Ta7Ge [I4/mmm] by DFT (PBEsol) → mean atomic volume 17.3 Å3/atom
U3O8 [Cmcm] by r2SCAN meta-GGA → formation energy from the elements -3.44 eV/atom; vs expt.: U3O8 (orthorhombic, Amm2): formation enthalpy -3574.8 kJ/mol (298 K)
LiAsO₂ [P4/nmm] by TPSS → 589 nm reflectivity 26.49 %, n(589 nm) 2.969, k (589 nm) 0.634, n(193 nm) 1.567, k (193 nm) 0.993
RhNi₂Sn [P4/mmm] by TASK → net spin moment 0.26 Bohr magnetons per atom
Ca₂V₂S₃O₃ [Fmm2] by r2SCAN meta-GGA (remark: not the ground state; doubtful: it relaxed to a cell whose proportions differ from the given one's by over 8%) → mean atomic volume 15.8 Å3/atom
C8H6Br4 [P-1], at 2 GPa by r²SCAN+D3(BJ) → mean atomic volume 12.9 Å3/atom; vs expt.: C8H6Br4 (P-1) at ambient pressure: volume 14.70 Å³/atom (100 K, diffraction)
C₈H₂Cl₄O₄ [C2/m], at 3 GPa by rVV10 → mean atomic volume 12.4 Å3/atom
PbSnZnSe3 [I4mm], at 3 GPa by r2SCAN meta-GGA → relative volume change -6.231 %